Q: What does HSE06 give for Mo2N (space group I41/amd)?
A: The lattice constant a is 4.206 Å and the lattice constant c is 7.953 Å.
When it is measured, a = 4.21, c = 8.06 Å (tetragonal).

Q: What does PBE give for CdSmCsSe₃ (space group Cmcm)?
A: The lattice constant a is 4.363 Å, the lattice constant b is 16.366 Å and the lattice constant c is 11.357 Å.
In experiments on it, a = 4.3, b = 15.779, c = 11.201 Å (153 K, diffraction, on the paper's own axes).

Q: What does OFR2 give for Cu₃SbSe₄ (space group I-42m)?
A: The lattice constant a is 5.631 Å and the lattice constant c is 11.188 Å.
Experimentally, it has a = 5.654, c = 11.256 Å (tetragonal).

Q: What does BEEF-vdW give for Ta4AlC3 (space group P63/mmc)?
A: The lattice constant a is 3.135 Å and the lattice constant c is 24.262 Å.
Measurements on it find a = 3.11, c = 24.12 Å (α (413 MAX phase)).

Task: estimate the SCAN result for Hg₃Bi₂S₂Cl₈ (space group C2/m).
Answer: lattice constant a 13.064 Å, lattice constant b 7.437 Å, lattice constant c 9.361 Å and cell angle β 117.06 degrees
In the lab, it shows a = 12.938, b = 7.383, c = 9.261 Å (on the paper's own axes).

Task: estimate the PBEsol result for boron antimonide (space group F-43m).
Answer: lattice constant a 5.221 Å

Q: What does HSE06+D3 give for GaY (space group Cmcm)?
A: The lattice constant a is 4.279 Å, the lattice constant b is 10.696 Å and the lattice constant c is 4.008 Å.
When it is measured, a = 4.302, b = 10.86, c = 4.073 Å (diffraction, on the paper's own axes).

Task: estimate the r2SCAN result for potassium tungstate (space group C2/m).
Answer: lattice constant a 12.377 Å, lattice constant b 6.088 Å, lattice constant c 7.536 Å and cell angle β 115.78 degrees
In the lab, it shows a = 12.39, b = 6.105, c = 7.56 Å (crystal structure determination, on the paper's own axes).

Q: What does PBE0 give for gadolinium aluminate perovskite?
A: The lattice constant a is 5.313 Å, the lattice constant b is 7.437 Å and the lattice constant c is 5.238 Å.
As measured, it has a = 5.305, b = 7.449, c = 5.254 Å (295 K, diffraction, on the paper's own axes).

Q: What does r²SCANh give for Bi₂Ge₃O₉ (space group P6₃/m)?
A: The lattice constant a is 6.998 Å and the lattice constant c is 9.869 Å.
When it is measured, a = 7.006, c = 9.786 Å (diffraction).

Q: What does AM05 give for hydroxyl topaz (Al₂SiO₆H₂) (space group Pnma)?
A: The lattice constant a is 8.989 Å, the lattice constant b is 8.569 Å and the lattice constant c is 4.678 Å.

Q: What does r²SCANh give for sodium iridate (space group C2/m)?
A: The lattice constant a is 5.448 Å, the lattice constant b is 9.386 Å, the lattice constant c is 5.540 Å and the cell angle β is 109.42 degrees.
Experimentally, it has a = 5.43, b = 9.4, c = 5.61 Å (single crystal, single-crystal XRD, on the paper's own axes).